Simulation summary

HSE gives a (110) film of WNi2 (about 11 Å thick ({111} on the underlying cubic axes), with Co for the outermost Ni) a density of states within about 0.2 eV of the Fermi level of 0.464 states/eV per atom, a spin polarisation near the Fermi level of -19.77 % and a largest spin moment on one atom of 1.778 μB.
SOGGA predicts that Ba3SiI2 (010) in Fddd, orthorhombic (10.4 Å thick) has an ionization energy of 2.61 eV.
GGA-PBEsol gives a neutral Mo vacancy (V_Mo) in Ti-Mo-Ni compound Ti4MoNi in P4/mmm, tetragonal (24-atom simulation cell, with respect to the elemental phases) a defect formation energy of 1.50 eV.
HSE predicts that PoGa2Se4 (100) in I4/m, tetragonal (3.8 Å thick) has a computed band gap of 0.00 eV.
r²SCAN predicts that As on the Si site (As_Si) in molybdenum nickel silicide MoNi2Si2 in P4/mbm, tetragonal (1/12 substitution) has a density of states within about 0.4 eV of the Fermi level of 0.266 states/eV per atom.
GGA-PBEsol gives Au on the Pd site (Au_Pd) (13-fold site) in ordered Ba0.2Ca0.8Pd in P4/mmm, tetragonal (1/20 substitution) a density of states within about 0.4 eV of the Fermi level of 0.340 states/eV per atom.
r²SCAN predicts that P substituting for O (next to 6 Sr) in BaSr3O4 in Pm-3m (1 in 16) (remark: doubtful: differences from other cells or methods may come from unequal k-meshes, smearings or other settings) has a largest spin moment on one atom of 0.556 μB.
GGA-PBEsol gives Ga4NP3 (11-20) in P3m1, trigonal (9.2 Å thick) a computed smallest direct gap of 1.029 eV.
GGA-PBEsol predicts that chalcopyrite zinc germanium phosphide in I-42d, tetragonal has a bulk modulus of 83 GPa. When it is measured, the bulk modulus is 79 GPa (energy-dispersive x-ray diffraction in a diamond anvil cell).
r2SCAN+rVV10 gives a neutral Mn-on-Cu antisite (Mn_Cu) in Mn-Cu-Ga compound MnCu2Ga in P4/mmm, tetragonal (32-atom simulation cell, with respect to the elemental phases) a defect formation energy of 0.10 eV.
HSE predicts that the Hf-Ta-Fe compound HfTaFe4 in F-43m, cubic has a density of states within about 0.4 eV of the Fermi level of 0.436 states/eV per atom, a spin polarisation near the Fermi level of 35.57 % and a largest spin moment on one atom of 2.915 μB.
GGA-PBEsol gives the lithium magnesium zirconium selenide Li2MgZrSe4 in P2/m, monoclinic an energy of formation of -1.31 eV/atom.
SOGGA11 gives a neutral In vacancy (V_In) in Sc-Ni-In compound Sc2NiIn in P4/mmm, tetragonal (calculated in a cell of 32 atoms) a density of states within about 0.4 eV of the Fermi level of 0.724 states/eV per atom.
GGA-PBEsol predicts that Sc3As2S (10-10) in P-3m1, trigonal (16.3 Å thick) has a work function of 3.80 eV.
GGA-PBEsol predicts that a neutral Ag vacancy (V_Ag) in silver gold aluminum oxide AgAuAl2O4 in P-6m2, hexagonal (32-atom simulation cell, with respect to the elemental phases) has a defect formation energy of 0.49 eV.
GGA-PBEsol predicts that ZrTi3V2C6 in C2/m has a lowest optical phonon at the zone centre (negative if imaginary) of 175.5 cm⁻¹.